Formula, Space group, Case, Theory, Remark, Result, observed
Co2Pd, "Immm, orthorhombic", -, DFT (PBEsol), -, density of states within about 0.4 eV of the Fermi level 1.056 states/eV per atom; spin polarisation near the Fermi level -71.01 %; largest spin moment on one atom 1.846 μB, -
HfTiSe4, C2/m, "sheet, 1 layer", PBE+D3(BJ), -, mean distance to the nearest neighbour 2.589 Å; height between the outermost atoms 3.195 Å; lattice constant a 3.612 Å; lattice constant b 6.253 Å, -
BaSrZrRuO6, "Cm, monoclinic", -, DFT (PBE), -, volume 13.8 Å³/atom, -
PtNiSi2(010) surface, "Pmn21, orthorhombic", 10.7 Å thick film, DFT (PBEsol), -, density of states within about 0.2 eV of the Fermi level 0.340 states/eV per atom, -
FeNiB2(010) surface, "P21/m, monoclinic", 9.0 Å thick film, DFT (PBE), doubtful, work function 5.21 eV, -
rock-salt SrS(001) surface, "Fm-3m, cubic", 14.9 Å thick film, PBE+D3(BJ), -, theoretical band gap 2.85 eV, bulk SrS (Fm-3m): band gap 4.1 eV (298 K)
ordered K1.5Na0.5Ga3, "I4mm, tetragonal", -, DFT-LDA, -, volume 24.4 Å³/atom, -
LaAuO2, "R-3m, rhombohedral", -, DFT (PBEsol), -, theoretical band gap 2.55 eV, -
ZrPtSi2(010) surface, "Pmn21, orthorhombic", 11.5 Å thick film, MACE-MPA-0 (machine-learned potential), -, surface energy 1.72 J/m2, -
Li2LuIn(110) surface, "Fm-3m, cubic", 9.6 Å thick film, DFT (PBEsol), doubtful: it includes the strain energy of another functional's geometry, surface energy 1.04 J/m2, -
WHfO4(100) surface, "Pmmm, orthorhombic", 7.6 Å thick film, PET-OMAD-S (machine-learned potential), -, surface energy 1.59 J/m2, -
ordered Hf0.5Ti0.5SeTe, "P2/m, monoclinic", "2D slab, 1-layer-thick film", PBE+D3(BJ), -, formation energy -0.86 eV/atom, -
ZrGeTe4, "Cmc21, orthorhombic", "2D slab, layer count 2", HSE06 hybrid DFT, -, theoretical smallest direct gap 1.037 eV, -
CaAgAs, "P31m, trigonal", "neutral vacancy on the As sublattice (next to 6 Ag and 3 Ca), 27-atom simulation cell", DFT (PBE), doubtful, net spin moment of the cell 0.000 μB; largest spin moment on one atom 0.000 μB, -
MgCuAg, "Imma, orthorhombic", -, EAM (force field), -, volume 17.5 Å³/atom, -
MgO, F-43m, "neutral O vacancy, 32-atom cell", HSE06 hybrid DFT, -, theoretical widest gap near the Fermi level 3.153 eV; theoretical gap between filled and empty levels 3.153 eV, undoped MgO (Fm-3m): band gap 7.8 eV (direct)
YNi2B2C, "I4/mmm, tetragonal", "La replacing Y, site fraction 1/5", DFT (PBEsol), -, lattice constant a 3.554 Å; lattice constant c 10.19 Å; mean distance from the doped site to its 4 nearest neighbours 2.594 Å; change in volume per atom 1.577 %, -
alpha-GeSe, Pnma, "sheet, 2 layers", HSE06@PBE, -, electron affinity 3.43 eV, GeSe (Pnma): electron affinity 4.27 eV (ionisation energy less the band gap)
BaNaP6, "Cm, monoclinic", "Ta replacing Na, site fraction 1/4", DFT (PBEsol), doubtful: it includes the strain energy of another functional's geometry, substitution energy 1.54 eV, -
LiInTe2, "P3m1, trigonal", -, DFT (PBE), -, theoretical gap between filled and empty levels 0.000 eV, -
Ni3Sn4(001) surface, "C2/m, monoclinic", 15.0 Å thick film, r2SCAN meta-GGA, doubtful: it includes the strain energy of another functional's geometry, surface energy 0.98 J/m2, -
SiC(10-10) surface, "P63/mmc, hexagonal", 7.4 Å thick film, non-SCC DFTB (tight binding), -, surface energy 1.46 J/m2, "SiC (hexagonal, P63mc): mean surface energy 3 J/m²"
Sn2PbGeSe4, -, 2D slab, DFT (PBE), -, mean distance to the nearest neighbour 2.696 Å; height between the outermost atoms 2.905 Å; lattice constant a 8.854 Å; lattice constant b 16.91 Å; mean distance from Ge to its 3 nearest neighbours 2.645 Å; mean distance from Pb to its 3 nearest neighbours 2.908 Å, -
CdI2-type SnSe2, -, "2D slab, layer count 5", r2SCAN meta-GGA, -, electron affinity 5.35 eV, SnSe2 (P-3m1): electron affinity 5.18 eV (n-type)
TaNbAsP, Imm2, "(010) surface, 5.1 Å film", MACE-MPA-0 (machine-learned potential), -, surface energy 2.19 J/m2, -
FeCu4Al5(010) surface, "C2/m, monoclinic", 6.0 Å thick film, DFT (PBEsol), -, surface energy 1.65 J/m2, -
NaPSe2, "C2/m, monoclinic", "neutral P on the Se site (4-fold site), 32-atom supercell, referenced to the pure elements", MACE-MPA-0 (machine-learned potential), -, formation energy 0.67 eV, -
TiCo2Al2(110) surface, "I4mm, tetragonal", 7.9 Å thick film, revPBE, doubtful: it includes the strain energy of another functional's geometry, surface energy 1.90 J/m2, -
CdZn2In2O6, R3m, "Ga substituting for Zn (site 1 of 2), 25% Ga", DFT (PBEsol), -, theoretical gap between filled and empty levels 0.000 eV, -
ordered Y2In2Al0.5Ga0.5N5, "P2/m, monoclinic", -, WC, doubtful: it includes the strain energy of another functional's geometry, formation energy -0.77 eV/atom, -
ordered In0.25Ga0.75N, "P3m1, trigonal", -, HSE06 hybrid DFT, -, theoretical widest gap near the Fermi level 1.886 eV; theoretical gap between filled and empty levels 1.886 eV, "In0.25Ga0.75N (alloy, wurtzite, P63mc): band gap 2.71 eV (film, spectroscopic ellipsometry)"
TiFe, -, "(110)-oriented film, thickness ~8 Å, Os replacing the outermost Fe atoms", r2SCAN meta-GGA, -, work function 4.91 eV, -